Computed values

We ran r2SCAN on Ru8La3B6(010) (Fmmm, no. 69) and found that its adsorption energy of whole H2O in r2SCAN is -0.95 eV.

We ran G₀W₀@r2SCAN (with r2SCAN's spin-orbit coupling added) on In5AgTe8 (P-42m, no. 111) and found that its calculated least direct gap by G0W0 with spin-orbit coupling is 1.08 eV and its calculated excess of the least direct gap over the band gap by G0W0 with spin-orbit coupling is 0.00 eV.

We ran HSE06 on MoNiSr2O6 (C2/m, no. 12) and found that its energy of formation is -2.40 eV per atom. In experiments on MoNiSr2O6 (I4/m), the formation enthalpy is -2418 kJ/mol (powder, 298.15 K, drop solution calorimetry).

We ran r2SCAN on IrPmSi2(101) (Cmcm, no. 63) and found that its surface energy is 1.50 J/m².

When GdS2H (P21/c, no. 14) is calculated with r2SCAN+rVV10, the volume is 19.7 Å³ per atom.

We ran HSE06 on BiScSe3 (P21/m) and found that its calculated band gap is 1.55 eV.

We ran r2SCAN+U on V2Cu2BaO8 (I-42d, no. 122) and found that its density is 4.92 g/cm³ and its energy above competing phases is 1 meV/atom.

When SnBeAg2Se4 (I-4, no. 82) is calculated with r2SCAN, the electronic permittivity by r2SCAN is 8.25.